Simulation summary

formula	symmetry	system	method	remark	result	experimental value
Sr2TeI2	P-3m1	(0001) biaxial strain, ε = -1%	vdW-DF-cx	-	volume 41 Å³ per atom	-
ScAl2N3	P3m1	at a pressure of 16 GPa	HSE06+BSE	-	Eb (lowest direct exciton) 0.481 eV; optical gap (lowest bright exciton) 3.891 eV; n_BSE(589 nm) 2.449	-
ordered WIn0.5Ga0.5O4	Imm2	at a pressure of 3 GPa	r2SCAN meta-GGA	-	longest center-to-vertex distance in the O coordination polyhedron 2.173 angstrom; relative volume change -1.322 %	-
ordered Mg0.4Cd0.4Hg0.2Se0.2Te0.8	Cm	(010) biaxial strain, ε = -1%	HSE06 hybrid DFT	without LO-TO splitting	highest-frequency Γ mode without LO–TO splitting 283 cm^-1	-
ordered Na2Al0.5In0.5I3	C2/m	-	DFT (PBEsol)	doubtful: it relaxed to a cell whose proportions differ from the given one's by over 8%	polycrystalline P-wave velocity 2.648 km/s; vt (polycrystal) 1.403 km/s; elastic Debye temperature θD 143.4 K	-
K2ZnSiTe4	I-42m	-	r2SCAN meta-GGA	-	hole effective mass (harmonic mean over directions) 0.630 m₀; highest Gamma-point phonon wavenumber of the calculated cell 352.6 cm^-1	-
CdHgZnSe3	Cc	-	DFT (PBEsol)	-	mixing enthalpy with respect to Imm2 Cd2ZnSe3 and Imm2 Hg2ZnSe3 1.418 meV per atom; Poisson's ratio (Hill) 0.351; polycrystalline P-wave velocity 3.508 km/s; vt (polycrystal) 1.679 km/s; elastic Debye temperature θD 189.2 K	-
Co6Zn3SnPb2	Immm	-	MACE-MPA-0 (machine-learned potential)	-	heat of formation 0.2 eV/atom	-
V2AlC MAX phase	-	uniaxially strained by +1.5% along [1-100]	DFT (PBEsol)	-	volume 12 Å³ per atom	-
Ba2InO3F	P4/nmm	-	SevenNet-l3i5 (machine-learned potential)	-	volume 18 Å³ per atom	-
RhAl3	Pm-3n	-	DFT (PBEsol)	-	average DOS within approximately ±0.2 eV of the Fermi level 0.170 states/eV per atom; G_VRH 94.18 GPa; aggregate Young's modulus Y (VRH) 232.4 GPa; c11 295.4 GPa; c12 70.66 GPa; c44 83.68 GPa	-
BaNb2O6	C2/m	uniaxially strained by -1.6% along [001]	optB88-vdW	-	volume 16 Å³ per atom	unstrained BaNb2O6 (P21/c): volume = 13.86 Å³/atom (diffraction)
Rb2NaGaI4	P2/m	-	r2SCAN meta-GGA	without LO-TO splitting	highest-frequency Γ mode without LO–TO splitting 122 cm^-1	-
ScRhCuAl	F-43m	-	r2SCAN meta-GGA	-	electron-phonon coupling parameter 0.440; electron mean free path at 300 K 5.559 nm	-
CdZn7Se2Te6	Pmm2	+0.8% biaxial strain in the (010) plane	HSE06 hybrid DFT	-	theoretical band gap 1.9 eV	-
Ba2TiTaO6	Fm-3m	-	DFT (PBEsol)	-	Poisson's ratio (Hill) 0.254; polycrystalline P-wave velocity 6.516 km/s; vt (polycrystal) 3.741 km/s; elastic Debye temperature θD 525.2 K	-